DFT results

PBEsol run on BaTaO3 [Pm-3m] finished: volume = 14 Å³/atom
SevenNet-l3i5 (machine-learned potential) run on chalcopyrite InCuSe2 [I-42d, no. 122], (001) in-plane biaxial strain of +2% finished: E(ε) − E(0) = 3.425 meV/atom, average of the two in-plane principal stresses (tension taken as positive) = 1.064 GPa
PET-OMAD-S (machine-learned potential) run on Nb2HfZr2N5 [R3m, no. 160] finished: bulk modulus B = 258 GPa
PBEsol run on Ni6Co3Fe2Mn [Pmm2, no. 25] finished: E_form = 0.0 eV per atom
revPBE run on NiPt2IrSi2 [R-3m, no. 166], pressurized to 2 GPa finished: density of states within about 0.2 eV of the Fermi energy = 0.613 states/eV per atom
PET-OMat-S (machine-learned potential) run on AlCuK4F8 [C2/m, no. 12] finished: volume = 16 Å³/atom
MACE-MPA-0 (machine-learned potential) run on VScSi2 [Pmma, no. 51], pressurized to 5 GPa finished: volume = 14 Å³/atom
HSEsol run on SnGeS4, sheet finished: CBM depth below vacuum = 5.4 eV
PBE run on Nb7ZrN8 [C2/m, no. 12], biaxially strained by +2% in the (010) plane, cell otherwise fixed finished: density of states within about 0.4 eV of the Fermi energy = 0.396 states/eV per atom, E(ε) − E(0) = 16.50 meV/atom, average of the two in-plane principal stresses (tension taken as positive) = 11.68 GPa
PBE run on GaInSe3 [R-3, no. 148] finished: bulk modulus B = 59 GPa
LDA run on MoTe2, 2D sheet, +6% uniaxial strain along the shortest lattice vector finished: E(ε) − E(0) = 19.39 meV/atom, 2D uniaxial stress σ (positive in tension) = 3.371 N/m
r²SCAN run on CoVB2 [I-4m2, no. 119], in the MnCoB2 lattice finished: density of states within about 0.2 eV of the Fermi energy = 0.400 states/eV per atom
PBEsol run on NaAgCl2 [P-3m1] (remark: doubtful) finished: harmonic mean of the directional hole effective masses = 1.410 mₑ
PBE run on Nb2Ta2CN3 [P-6m2, no. 187], (0001) in-plane biaxial strain of +1.6% finished: a = 3.145 Å, length of lattice vector c = 10.47 Å, crystal density = 11.14 g/cm³, average nearest-neighbor distance = 2.213 Å, min. Ta–1NN distance = 2.184 Å, distance from Ta to its farthest first-shell neighbor = 2.294 Å
PBE run on Ni9Pt3Ta4 [P-6m2, no. 187] finished: a = 5.388 Å, length of lattice vector c = 8.514 Å
PET-MAD-S 1.6 (machine-learned potential) run on zinc-blende AlSb, biaxially strained by +3% in the (001) plane, cell otherwise fixed finished: E(ε) − E(0) = 18.20 meV/atom, average of the two in-plane principal stresses (tension taken as positive) = 3.105 GPa
PBE run on SnZnLi2S4 [Pmn21, no. 31] finished: E_form = -0.9 eV per atom
SevenNet-0 (machine-learned potential) run on Sn2Zn3Pt3 [Pm, no. 6], uniaxial strain ∥ [010]: +0.8% finished: E(ε) − E(0) = 0.160 meV/atom, σ (uniaxial, tension positive) = 0.349 GPa
PBEsol run on Sn2Au [I4/mmm, no. 139] finished: volume = 23 Å³/atom [experimental value: Sn2Au (Pbca): volume 23.72 Å³/atom (diffraction)]
PBEsol+U run on rhombohedral BiFeO3 [R3c], at 4 GPa finished: net spin moment = 0.0 μB per atom [experimental value: BiFeO3 (perovskite): saturation moment per atom 0.01 μB (in a saturating field, 5 K, weak ferromagnetism of canted antiferromagnet, epitaxial film, SQUID magnetometry)]
PET-OMat-S (machine-learned potential) run on VCa3O4 [Pm-3m, no. 221] finished: bulk modulus B = 113 GPa
PET-OMat-S (machine-learned potential) run on Ruddlesden–Popper Nb2SrLi2O7 [I4/mmm, no. 139], (001) in-plane biaxial strain of +2% finished: volume = 12 Å³/atom [experimental value: unstrained Nb2SrLi2O7 (I4/mmm): volume 11.76 Å³/atom (diffraction)]
PET-OMAD-S (machine-learned potential) run on ordered In1.25Ga0.75O3 [P1, no. 1], (001) in-plane biaxial strain of -1% finished: E(ε) − E(0) = 1.788 meV/atom, average of the two in-plane principal stresses (tension taken as positive) = -2.545 GPa
Stillinger-Weber (force field) run on ordered HgS0.5Te0.5 [P-4m2, no. 115], (001) in-plane biaxial strain of +0.5% finished: volume = 29 Å³/atom
PBE run on PtSnTe4, 2D sheet finished: VBM depth below vacuum = 4.9 eV
LDA run on HgTe-II (remark: doubtful) finished: density of states within about 0.2 eV of the Fermi energy = 0.497 states/eV per atom
PBE run on PbZnAg4Li2 [R-3m, no. 166], (0001) in-plane biaxial strain of -2.4% finished: volume = 17 Å³/atom
r²SCAN run on IrRu6 [P-3m1, no. 164], (10-10) in-plane biaxial strain of -0.8% finished: density of states within about 0.4 eV of the Fermi energy = 0.802 states/eV per atom, E(ε) − E(0) = 3.936 meV/atom, average of the two in-plane principal stresses (tension taken as positive) = -5.790 GPa
PBE+D3(BJ) run on MoW2NbS8 [P-6m2, no. 187] finished: E_form = -1.0 eV per atom
PBE+D3(BJ) run on TaHfVSe6 [P3m1, no. 156], (0001) in-plane biaxial strain of +3% finished: strain component in the direction normal to (0001) = -1.843 %
r²SCAN run on WSSe, 2D sheet, +0.75% uniaxial strain along the shortest lattice vector (remark: doubtful) finished: CBM depth below vacuum = 3.3 eV
HSE06@PBE run on GeSi2O6 [C2, no. 5], +1.5% shear deformation between [100] and [010] finished: calculated VBM–CBM gap = 6.5 eV